{"formula": "tetragonal AsB3N2", "sg": "I-4m2", "case": "(001) biaxial strain, ε = -1.6%", "xc": "GGA-PBEsol", "second-order elastic constant C33 [GPa]": 563.9, "second-order elastic constant C44 [GPa]": 262.5, "strain-induced change in total energy [meV/atom]": 7.443, "mean in-plane stress σ∥ (positive = tensile) [GPa]": -9.429, "Voigt-Reuss-Hill Poisson ratio ν_VRH": 0.174, "longitudinal wave speed cL in a polycrystal [km/s]": 11.16}
{"formula": "trigonal CN2Ti2V", "sg": "P3m1", "xc": "GGA-PBEsol", "second-order elastic constant C33 [GPa]": 540.6, "second-order elastic constant C44 [GPa]": 229.5, "direction-averaged Drude plasma frequency [eV]": 5.247, "free-carrier plasma energy in the ab plane [eV]": 5.289, "c-axis Drude plasma frequency [eV]": 5.163, "directionally averaged resistivity–mean free path product [10⁻¹⁶ Ω m²]": 9.031}
{"formula": "tetragonal Al3IrNiPt", "sg": "P4mm", "xc": "r2SCAN meta-GGA", "second-order elastic constant C33 [GPa]": 237.7, "second-order elastic constant C44 [GPa]": 119.6, "Voigt-Reuss-Hill Poisson ratio ν_VRH": 0.331, "longitudinal wave speed cL in a polycrystal [km/s]": 5.338, "S-wave velocity of the polycrystalline material [km/s]": 2.683, "elastic Debye temperature θD [K]": 379.1}
{"formula": "Ta2VN3", "sg": "P-62m", "xc": "GGA-PBEsol", "second-order elastic constant C33 [GPa]": 695.7, "second-order elastic constant C44 [GPa]": 193.6, "direction-averaged Drude plasma frequency [eV]": 2.939, "free-carrier plasma energy in the ab plane [eV]": 2.917, "c-axis Drude plasma frequency [eV]": 2.981, "directionally averaged resistivity–mean free path product [10⁻¹⁶ Ω m²]": 25.14}
{"formula": "tetragonal AlN2Sc", "sg": "P4/nmm", "case": "(001) biaxial strain, ε = +0.8%", "xc": "GGA-PBEsol", "second-order elastic constant C33 [GPa]": 448.0, "second-order elastic constant C44 [GPa]": 196.2, "strain-induced change in total energy [meV/atom]": 1.518, "mean in-plane stress σ∥ (positive = tensile) [GPa]": 3.196, "Voigt-Reuss-Hill Poisson ratio ν_VRH": 0.190, "longitudinal wave speed cL in a polycrystal [km/s]": 10.24}
{"formula": "trigonal InN2Sc", "sg": "P3m1", "xc": "GGA-PBE", "second-order elastic constant C33 [GPa]": 162.6, "second-order elastic constant C44 [GPa]": 47.48, "Voigt-Reuss-Hill Poisson ratio ν_VRH": 0.335, "longitudinal wave speed cL in a polycrystal [km/s]": 6.157, "S-wave velocity of the polycrystalline material [km/s]": 3.066, "elastic Debye temperature θD [K]": 413.4}
{"formula": "trigonal AlGaP2", "sg": "P3m1", "case": "uniaxial strain ∥ [0001]: +1%", "xc": "GGA-PBEsol", "second-order elastic constant C33 [GPa]": 176.9, "second-order elastic constant C44 [GPa]": 38.39, "strain-induced change in total energy [meV/atom]": 1.024, "axial stress under uniaxial loading (tensile positive) [GPa]": 1.632, "Voigt-Reuss-Hill Poisson ratio ν_VRH": 0.258, "longitudinal wave speed cL in a polycrystal [km/s]": 6.750}
{"formula": "alpha-magnesium hydride", "xc": "GGA-PBEsol", "second-order elastic constant C33 [GPa]": 132.3, "second-order elastic constant C44 [GPa]": 36.55, "Voigt-Reuss-Hill Poisson ratio ν_VRH": 0.239, "longitudinal wave speed cL in a polycrystal [km/s]": 8.093, "S-wave velocity of the polycrystalline material [km/s]": 4.737, "elastic Debye temperature θD [K]": 725.8}
{"formula": "rhombohedral BeSTeZn", "sg": "R3m", "xc": "GGA-PBEsol", "second-order elastic constant C33 [GPa]": 141.1, "second-order elastic constant C44 [GPa]": 29.88, "Voigt-Reuss-Hill Poisson ratio ν_VRH": 0.286, "longitudinal wave speed cL in a polycrystal [km/s]": 4.761, "S-wave velocity of the polycrystalline material [km/s]": 2.608, "elastic Debye temperature θD [K]": 314.4}
{"formula": "hcp scandium", "xc": "r2SCAN meta-GGA", "second-order elastic constant C33 [GPa]": 97.44, "second-order elastic constant C44 [GPa]": 24.63, "direction-averaged Drude plasma frequency [eV]": 3.799, "free-carrier plasma energy in the ab plane [eV]": 3.103, "c-axis Drude plasma frequency [eV]": 4.904, "directionally averaged resistivity–mean free path product [10⁻¹⁶ Ω m²]": 9.051, "observed": "C33 105.1 GPa (α, close-packed hexagonal, single crystal, 300 K), C44 27.7 GPa (α, hcp, 300 K)"}
{"formula": "hexagonal diamond silicon", "sg": "P63/mmc", "xc": "GGA-PBEsol", "second-order elastic constant C33 [GPa]": 211.8, "second-order elastic constant C44 [GPa]": 47.48, "Voigt-Reuss-Hill Poisson ratio ν_VRH": 0.232, "hardness (Vickers, empirical estimate) [GPa]": 9.207, "longitudinal wave speed cL in a polycrystal [km/s]": 8.659, "S-wave velocity of the polycrystalline material [km/s]": 5.114, "observed": "Si (Fd-3m): Poisson's ratio 0.23 (substrate), Vickers hardness 12 GPa, longitudinal speed of sound 9 km/s (293 K), transverse speed of sound 5.34 km/s"}
{"formula": "tetragonal CMoW", "sg": "I-4m2", "xc": "r2SCAN meta-GGA", "second-order elastic constant C33 [GPa]": 526.3, "second-order elastic constant C44 [GPa]": 162.0, "direction-averaged Drude plasma frequency [eV]": 4.527, "free-carrier plasma energy in the ab plane [eV]": 4.662, "c-axis Drude plasma frequency [eV]": 4.245, "directionally averaged resistivity–mean free path product [10⁻¹⁶ Ω m²]": 12.53}
{"formula": "trigonal Al3CoRh", "sg": "P3m1", "xc": "r2SCAN meta-GGA", "second-order elastic constant C33 [GPa]": 311.3, "second-order elastic constant C44 [GPa]": 71.50, "direction-averaged Drude plasma frequency [eV]": 5.234, "free-carrier plasma energy in the ab plane [eV]": 5.463, "c-axis Drude plasma frequency [eV]": 4.742, "directionally averaged resistivity–mean free path product [10⁻¹⁶ Ω m²]": 8.955}
{"formula": "tetragonal Cu2Si2Sr", "sg": "I4/mmm", "xc": "GGA-PBEsol", "second-order elastic constant C33 [GPa]": 168.1, "second-order elastic constant C44 [GPa]": 67.59, "Voigt-Reuss-Hill Poisson ratio ν_VRH": 0.235, "longitudinal wave speed cL in a polycrystal [km/s]": 5.743, "S-wave velocity of the polycrystalline material [km/s]": 3.380, "elastic Debye temperature θD [K]": 434.7}
{"formula": "rhombohedral AlCu", "sg": "R-3m", "xc": "GGA-PBEsol", "second-order elastic constant C33 [GPa]": 228.8, "second-order elastic constant C44 [GPa]": 62.56, "Voigt-Reuss-Hill Poisson ratio ν_VRH": 0.313, "longitudinal wave speed cL in a polycrystal [km/s]": 5.704, "S-wave velocity of the polycrystalline material [km/s]": 2.977, "elastic Debye temperature θD [K]": 416.2}
{"formula": "rhombohedral barium hexafluorogermanate", "sg": "R-3m", "xc": "GGA-PBEsol", "second-order elastic constant C33 [GPa]": 125.5, "second-order elastic constant C44 [GPa]": 19.45, "Voigt-Reuss-Hill Poisson ratio ν_VRH": 0.306, "longitudinal wave speed cL in a polycrystal [km/s]": 4.354, "S-wave velocity of the polycrystalline material [km/s]": 2.304, "elastic Debye temperature θD [K]": 320.6}
{"formula": "alpha-GeTe", "sg": "R3m", "xc": "GGA-PBEsol", "second-order elastic constant C33 [GPa]": 56.78, "second-order elastic constant C44 [GPa]": 41.49, "Voigt-Reuss-Hill Poisson ratio ν_VRH": 0.198, "longitudinal wave speed cL in a polycrystal [km/s]": 3.739, "S-wave velocity of the polycrystalline material [km/s]": 2.295, "elastic Debye temperature θD [K]": 254.1, "observed": "Poisson's ratio 0.25 (rhombohedral, ceramic, 300 K, derived from ultrasonic sound velocities), longitudinal speed of sound 3437 m/s, transverse speed of sound 1.8 km/s (polycrystal, resonant ultrasound spectroscopy), Debye temperature 205 K (trigonal, distorted NaCl, calorimetric, three-dimensional Debye fit, 50 K to room temperature)"}
{"formula": "cristobalite-type boron phosphate", "case": "at 8 GPa", "xc": "GGA-PBEsol", "second-order elastic constant C33 [GPa]": 207.0, "second-order elastic constant C44 [GPa]": 86.08, "Voigt-Reuss-Hill Poisson ratio ν_VRH": 0.195, "longitudinal wave speed cL in a polycrystal [km/s]": 7.546, "S-wave velocity of the polycrystalline material [km/s]": 4.646, "elastic Debye temperature θD [K]": 722.7}
{"formula": "trigonal Al3N2P", "sg": "P3m1", "xc": "GGA-PBEsol", "second-order elastic constant C33 [GPa]": 314.1, "second-order elastic constant C44 [GPa]": 47.64, "c-axis Drude plasma frequency [eV]": 2.438, "directionally averaged resistivity–mean free path product [10⁻¹⁶ Ω m²]": 32.82, "bulk resistivity × MFP, basal plane [10⁻¹⁶ Ω m²]": 27.70, "Voigt-Reuss-Hill Poisson ratio ν_VRH": 0.302}
{"formula": "tetragonal titanium orthosilicate", "sg": "I-4m2", "xc": "GGA-PBEsol", "second-order elastic constant C33 [GPa]": 310.1, "second-order elastic constant C44 [GPa]": 85.95, "Voigt-Reuss-Hill Poisson ratio ν_VRH": 0.312, "longitudinal wave speed cL in a polycrystal [km/s]": 9.446, "S-wave velocity of the polycrystalline material [km/s]": 4.941, "elastic Debye temperature θD [K]": 762.3}
{"formula": "trigonal Al2BP3", "sg": "P3m1", "xc": "GGA-PBEsol", "second-order elastic constant C33 [GPa]": 237.6, "second-order elastic constant C44 [GPa]": 46.10, "Voigt-Reuss-Hill Poisson ratio ν_VRH": 0.264, "hardness (Vickers, empirical estimate) [GPa]": 8.299, "longitudinal wave speed cL in a polycrystal [km/s]": 8.282, "S-wave velocity of the polycrystalline material [km/s]": 4.688}
{"formula": "tetragonal B2NP", "sg": "P-4m2", "case": "uniaxial strain ∥ [001]: +0.5%", "xc": "GGA-PBEsol", "second-order elastic constant C33 [GPa]": 504.2, "second-order elastic constant C44 [GPa]": 245.7, "strain-induced change in total energy [meV/atom]": 0.293, "axial stress under uniaxial loading (tensile positive) [GPa]": 2.279, "Voigt-Reuss-Hill Poisson ratio ν_VRH": 0.144, "longitudinal wave speed cL in a polycrystal [km/s]": 12.66}
{"formula": "tetragonal Al5CuMoW", "sg": "P4/mmm", "xc": "r2SCAN meta-GGA", "second-order elastic constant C33 [GPa]": 329.3, "second-order elastic constant C44 [GPa]": 118.1, "Voigt-Reuss-Hill Poisson ratio ν_VRH": 0.214, "longitudinal wave speed cL in a polycrystal [km/s]": 6.793, "S-wave velocity of the polycrystalline material [km/s]": 4.096, "elastic Debye temperature θD [K]": 553.2}
{"formula": "calcite lutetium borate", "sg": "R-3c", "xc": "GGA-PBEsol", "second-order elastic constant C33 [GPa]": 171.1, "second-order elastic constant C44 [GPa]": 69.29, "Voigt-Reuss-Hill Poisson ratio ν_VRH": 0.314, "longitudinal wave speed cL in a polycrystal [km/s]": 5.938, "S-wave velocity of the polycrystalline material [km/s]": 3.093, "elastic Debye temperature θD [K]": 460.0}
{"formula": "hexagonal Al5Mo", "sg": "P6322", "xc": "GGA-PBEsol", "second-order elastic constant C33 [GPa]": 284.5, "second-order elastic constant C44 [GPa]": 108.2, "Voigt-Reuss-Hill Poisson ratio ν_VRH": 0.188, "longitudinal wave speed cL in a polycrystal [km/s]": 7.863, "S-wave velocity of the polycrystalline material [km/s]": 4.873, "elastic Debye temperature θD [K]": 646.3}
{"formula": "tetragonal I4K2Mg", "sg": "I4/mmm", "xc": "GGA-PBE", "second-order elastic constant C33 [GPa]": 24.07, "second-order elastic constant C44 [GPa]": 3.54, "Voigt-Reuss-Hill Poisson ratio ν_VRH": 0.318, "longitudinal wave speed cL in a polycrystal [km/s]": 2.444, "S-wave velocity of the polycrystalline material [km/s]": 1.263, "elastic Debye temperature θD [K]": 119.7}
{"formula": "rhombohedral S2V3", "sg": "R32", "xc": "GGA-PBEsol", "second-order elastic constant C33 [GPa]": 300.2, "second-order elastic constant C44 [GPa]": 58.54, "Voigt-Reuss-Hill Poisson ratio ν_VRH": 0.381, "longitudinal wave speed cL in a polycrystal [km/s]": 6.566, "S-wave velocity of the polycrystalline material [km/s]": 2.880, "elastic Debye temperature θD [K]": 403.2}
{"formula": "rhombohedral barium nitride hydride", "sg": "R-3m", "xc": "GGA-PBEsol", "second-order elastic constant C33 [GPa]": 55.56, "second-order elastic constant C44 [GPa]": 19.71, "Voigt-Reuss-Hill Poisson ratio ν_VRH": 0.257, "longitudinal wave speed cL in a polycrystal [km/s]": 3.551, "S-wave velocity of the polycrystalline material [km/s]": 2.030, "elastic Debye temperature θD [K]": 235.4}
{"formula": "delafossite CuGaO2", "sg": "R-3m", "case": "at 20 GPa", "xc": "GGA-PBEsol", "second-order elastic constant C33 [GPa]": 690.7, "second-order elastic constant C44 [GPa]": 14.36, "Voigt-Reuss-Hill Poisson ratio ν_VRH": 0.394}
{"formula": "Ti2NbRu3", "sg": "P4/mmm", "xc": "GGA-PBEsol", "second-order elastic constant C33 [GPa]": 379.7, "second-order elastic constant C44 [GPa]": 91.31, "direction-averaged Drude plasma frequency [eV]": 4.135, "free-carrier plasma energy in the ab plane [eV]": 4.631, "c-axis Drude plasma frequency [eV]": 2.900, "directionally averaged resistivity–mean free path product [10⁻¹⁶ Ω m²]": 13.79}
{"formula": "trigonal lanthanum sesquiselenide", "sg": "P-3m1", "xc": "GGA-PBEsol", "second-order elastic constant C33 [GPa]": 46.09, "second-order elastic constant C44 [GPa]": 34.93, "Voigt-Reuss-Hill Poisson ratio ν_VRH": 0.358, "longitudinal wave speed cL in a polycrystal [km/s]": 3.516, "S-wave velocity of the polycrystalline material [km/s]": 1.656, "elastic Debye temperature θD [K]": 180.8, "observed": "La2Se3 (Th3P4 type, I-43d): Debye temperature 240 K (calorimetric, from heat capacity at 70 K)"}
{"formula": "hexagonal CuZn", "sg": "P63/mmc", "xc": "GGA-PBEsol", "second-order elastic constant C33 [GPa]": 251.7, "second-order elastic constant C44 [GPa]": 52.90, "direction-averaged Drude plasma frequency [eV]": 9.072, "free-carrier plasma energy in the ab plane [eV]": 8.939, "c-axis Drude plasma frequency [eV]": 9.333, "directionally averaged resistivity–mean free path product [10⁻¹⁶ Ω m²]": 7.086}